First-principles data

PBEsol on HSE06 bands + spin-orbit coupling gives InP (ε_[001] = -1.5%, uniaxial) a directionally averaged electron mobility at 300 K of 3685 cm²/Vs, a longitudinal electron mobility (parallel to stress, 300 K) of 3751 cm²/Vs, a mean electron mobility transverse to the applied stress at 300 K of 3651 cm²/Vs, an isotropically averaged hole mobility (T = 300 K) of 258.9 cm²/Vs, a μp (∥ stress, 300 K) of 341.9 cm²/Vs and an average hole mobility perpendicular to the stress at 300 K of 217.3 cm²/Vs. As measured, unstrained InP (zincblende, F-43m) has an electron mobility of 4500 cm²/(V s) (300 K) and a hole mobility of 0.015 m²/(V s) (298 K). r²SCAN predicts that D022 Al3V in I4/mmm has an atomic volume of 14 Å³/atom. PET-OMAD-S (machine-learned potential) predicts that hcp Sc in P6_3/mmc has an atomic volume of 24 Å³/atom. Experimentally, it has a volume of 24.81 Å³/atom (diffraction). PBEsol+D3 predicts that ZnCsCl3 in Pm-3m (remark: without LO-TO splitting) has a highest optical phonon frequency at Γ of 209 cm^-1. r²SCAN gives AgRhIr2 in P3m1 a single-crystal elastic constant C13 of 135.0 GPa, a single-crystal elastic constant C33 of 384.0 GPa, a single-crystal elastic constant C44 of 55.67 GPa, a Drude ħω_p (rms average over x, y and z) of 7.176 eV, an in-plane Drude plasma frequency of 7.805 eV and a ħω_p,c of 5.712 eV. AM05 gives CaGeN2 in R-3m an average electron effective mass of 0.29 m0. AM05 gives delta-TiH2 in Fm-3m (-1% biaxial strain in the (001) plane) a density of states within about 0.2 eV of the Fermi energy of 0.523 states/eV per atom, an avg. Fermi velocity vF of 1.910 10⁵ m/s, a Drude ħω_p (rms average over x, y and z) of 2.882 eV, an in-plane Drude plasma frequency of 2.906 eV, a ħω_p,c of 2.833 eV and an orientationally averaged ρλ figure of merit of 12.81 10⁻¹⁶ Ω m². AM05 predicts that rutile SnO2 in P42/mnm (-0.75% biaxial strain in the (001) plane) has an average electron effective mass of 0.14 m0. When unstrained SnO2 (P42/mnm) is measured, the electron mass is 0.3 m_e (density-of-states). r²SCAN gives HfZr2CN2 in P-3m1 a ρλ perpendicular to the c-axis of 9.384 10⁻¹⁶ Ω m², a c-axis resistivity–mean free path product of 12.93 10⁻¹⁶ Ω m², a Poisson's ratio (Hill) of 0.218, an isotropic aggregate VP of 7.275 km s⁻¹, a transverse sound velocity vt of the polycrystalline aggregate of 4.370 km s⁻¹ and a θD^el of 623.7 K. HSE06@PBE predicts that ZnMgO2 in P3m1 ((0001)-plane biaxial strain: +2%, cell clamped out of plane) has a calculated minimum vertical band gap of 3.464 eV. Experimentally, ZnMgO2 (alloy, P63mc) has a band gap of 4.5 eV (film). PBEsol gives rocksalt SrS ((111)-plane biaxial strain: +3%) an atomic volume of 27 Å³/atom. Experiment gives unstrained SrS (Fm-3m) a volume of 27.27 Å³/atom (diffraction). LDA predicts that InI in Cmcm (under an applied pressure of 1 GPa) has an atomic volume of 32 Å³/atom. In experiments on InI (Cmcm) at ambient pressure, the volume is 37.35 Å³/atom (diffraction). rSCAN gives ZnTe ((110)-plane biaxial strain: -1%) an average electron effective mass of 0.12 m0. In experiments on unstrained ZnTe (F-43m), the electron mass is 0.12 m_e (average weighted mass). PBEsol predicts that Zn2CdO3 in I-4m2 has a bulk modulus B of 131 GPa. PBEsol gives Mg2BaSb2 in P-3m1 (under an applied pressure of 4.5 GPa) a ΔV/V0 of -8.905 %. GFN1-xTB (tight binding) gives Ge (under an applied pressure of 4 GPa) a density of states within about 0.2 eV of the Fermi energy of 0.035 states/eV per atom.